PET-OMAD-S (machine-learned potential) gives rock salt AgBr (under 2 GPa pressure) a longitudinal wave speed cL in a polycrystal of 3.234 km s⁻¹, a transverse elastic wave velocity in the polycrystal of 1.203 km s⁻¹ and a θD from elastic constants of 145.0 K. In experiments on AgBr (Fm-3m) at ambient pressure, the longitudinal speed of sound is 2.9 km/s and the Debye temperature is 150 K. DFT-PBEsol gives Cu (under 1.5 GPa pressure) a bulk elastic modulus of 172 GPa. Experiment gives Cu (Fm-3m) at ambient pressure a bulk modulus of 140 GPa (293 K, soft). DFT (r2SCAN) gives AlAuSc (space group P63mc) a volumetric mass density of 8.105 g/cm³, a mean NN distance of 2.693 Å, an a-axis length of 4.424 Å, a unit-cell parameter c of 6.500 Å and an average nearest-neighbor distance at the 10-coordinate Al site of 2.886 Å. DFT-PBEsol gives VHf3N4 (space group P4/mmm) an elastic stiffness constant C13 of 122.6 GPa, an elastic stiffness constant C33 of 582.6 GPa, an elastic stiffness constant C44 of 110.2 GPa, a Voigt-Reuss-Hill Poisson ratio ν_VRH of 0.269, a longitudinal wave speed cL in a polycrystal of 6.411 km s⁻¹ and a transverse elastic wave velocity in the polycrystal of 3.604 km s⁻¹. GLLB-SC predicts that K3Sb (space group P63/mmc) has a calculated bandgap energy of 2.43 eV. Experiment gives it a band gap of 1.1 eV (hexagonal, Na3As type, n-type). GLLB-SC predicts that rhombohedral GeTe (biaxial ε∥ = +2%, (0001) plane) has a hole effective mass mh* harmonically averaged over directions of 0.254 m₀. As measured, GeTe (R3m) has a hole mass of 0.3 m_e (2e+20 carriers per cm³, density-of-states). DFT-PBE gives Sn2CuNi (space group P-3m1) a heat of formation of -0.15 eV per atom. DFT-PBEsol predicts that Ga2Ni (space group P-3m1) (constrained to the NiAl2 lattice) has a wavenumber of the lowest-lying optical phonon at the Brillouin zone centre (negative if imaginary) of 80.52 1/cm. DFT-PBE gives rock-salt NaCl (space group Fm-3m) (at 6 GPa) a calculated direct band gap of 5.694 eV. In experiments on NaCl (Fm-3m) at ambient pressure, the band gap is 8.72 eV (from Wannier series limit, n=1 and 2 lines, optical exciton series). DFT-PBE predicts that NiAs-type ScTe (space group P63/mmc) has a volume of 25.6 Å3/atom. MS2 predicts that GaAlSb2 (space group C222) has a calculated bandgap energy of 0.00 eV. DFT (r2SCAN) predicts that fluorite-type LuH2 (biaxial ε∥ = +1.5%, (001) plane) has a volume of 10.6 Å3/atom. Measurements on unstrained LuH2 (Fm-3m) find a volume of 10.62 Å³/atom (diffraction). r2SCANh predicts that TiSiC2 (space group R3m) has a calculated bandgap energy of 2.08 eV. DFT-PBEsol gives Ga2Ti (space group P6/mmm) a wavenumber of the lowest-lying optical phonon at the Brillouin zone centre (negative if imaginary) of 67.99 1/cm. DFT-PBE predicts that GaAs (biaxial ε∥ = -1.2%, (001) plane) has an E_strain of 2.392 meV per atom and an average in-plane normal stress (+ tensile, − compressive) of -1.323 GPa. HSE06+D3(BJ) gives zinc blende BeSe (under 12 GPa pressure) a calculated direct band gap of 6.013 eV. Experiment gives BeSe (zincblende, F-43m) at ambient pressure a smallest direct gap of 5.5 eV (direct gap at zone centre). DFT-PBEsol predicts that SnAgCu2 (space group P-6m2) has a wavenumber of the lowest-lying optical phonon at the Brillouin zone centre (negative if imaginary) of 86.82 1/cm. DFT (r2SCAN) predicts that AlB2-type MgB2 (space group P6/mmm) has a N(E) within ~0.2 eV of EF of 0.219 states/eV per atom, an average vF of 8.727 10⁵ m/s, a Voigt–Reuss–Hill shear modulus of 129.0 GPa, an isotropic Young's modulus in the Voigt–Reuss–Hill (VRH) scheme of 302.3 GPa, an elastic stiffness constant C11 of 455.1 GPa and an elastic stiffness constant C12 of 40.58 GPa. Measurements on MgB2 (P6/mmm) find a shear modulus of 115.6 GPa (polycrystal, 295 K, resonant ultrasound spectroscopy) and a Young's modulus of 272.5 GPa (ceramic, resonant ultrasound spectroscopy). SevenNet-l3i5 (machine-learned potential) predicts that LiN3 (space group R-3m) (remark: doubtful: the cell is unstable against strain in DFT) has an elastic stiffness constant C11 of 46.80 GPa, an elastic stiffness constant C12 of 16.15 GPa, an elastic stiffness constant C13 of 17.55 GPa, an elastic stiffness constant C33 of 140.4 GPa and an elastic stiffness constant C44 of 1.24 GPa. DFT-PBEsol predicts that Al (under 6 GPa pressure) has an a-axis length of 3.932 Å, a volumetric mass density of 2.949 g/cm³, a mean NN distance of 2.780 Å, a minimum first-shell coordination distance d_min of Al of 2.780 Å, a maximum first-shell bond length around aluminum of 2.780 Å and a relative volume variation of -6.075 %. As measured, Al (cubic, Fm-3m) at ambient pressure has a density of 2.7 g/cm³ (293 K). As measured, Al (fcc, Fm-3m) at ambient pressure has a = 4.049 Å. DFT-PBEsol predicts that ordered AlAs0.5Sb0.5 (space group P-4m2) (remark: doubtful) has a low-frequency dielectric constant of 13.0. vdW-DF-C09 predicts that TiN has a calculated bandgap energy of 0.00 eV. As measured, it has a band gap of 0 eV (rock-salt (B1), a metal, no gap). DFT (r2SCAN) gives rock-salt ScSb (space group Fm-3m) a bulk elastic modulus of 71 GPa. In experiments on it, the bulk modulus is 58 GPa (powder, synchrotron X-ray diffraction under pressure). DFT-PBEsol gives BeZnSeTe (space group R3m) an a-axis length of 3.976 Å, a unit-cell parameter c of 19.42 Å, a volumetric mass density of 5.263 g/cm³, a mean NN distance of 2.324 Å, a minimum first-shell coordination distance d_min of Zn of 2.443 Å and a maximum first-shell bond length around zinc of 2.618 Å. DFT-PBEsol gives Fe2LaP2 (space group I4/mmm) a bulk elastic modulus of 135 GPa. PET-OMAD-S (machine-learned potential) gives ordered K0.5Na0.5 (space group Pm-3m) a volume of 52.4 Å3/atom. DFT-PBE gives alpha-Mg (biaxial ε∥ = -3%, (0001) plane) a N(E) within ~0.2 eV of EF of 0.400 states/eV per atom, an average vF of 9.785 10⁵ m/s, a Drude plasma energy ħω_p averaged over directions of 7.760 eV, an in-plane Drude plasma frequency of 7.255 eV, an intraband plasma energy for polarisation parallel to the c axis of 8.682 eV and a mean ρ0 × λ over crystal directions of 9.569 10⁻¹⁶ Ω m². DFT (r2SCAN) gives CoSc2 (space group I4/mcm) a volume of 18.5 Å3/atom. When it is measured, the volume is 19.04 Å³/atom (diffraction). DFT-PBEsol gives GaCuSe2 (space group R-3m) an elastic stiffness constant C11 of 77.09 GPa, an elastic stiffness constant C12 of 31.19 GPa, an elastic stiffness constant C13 of 38.94 GPa, an elastic stiffness constant C33 of 235.0 GPa and an elastic stiffness constant C44 of 1.56 GPa. DFT (r2SCAN) gives fcc Ti an intrinsic resistivity at 300 K of 39.8 μΩ-cm. Experimentally, Ti (P63/mmc) has a resistivity of 39 μΩ cm (polycrystal, 273 K, handbook value). GW (G0W0@PBE) predicts that MgO (biaxial ε∥ = -1.2%, (111) plane) has a calculated bandgap energy of 7.35 eV. Experimentally, unstrained MgO (rocksalt, Fm-3m) has a band gap of 7.5 eV (approximate value). DFT (LDA) predicts that GaRu2Ta3 (space group P4/mmm) has a calculated bandgap energy of 0.00 eV.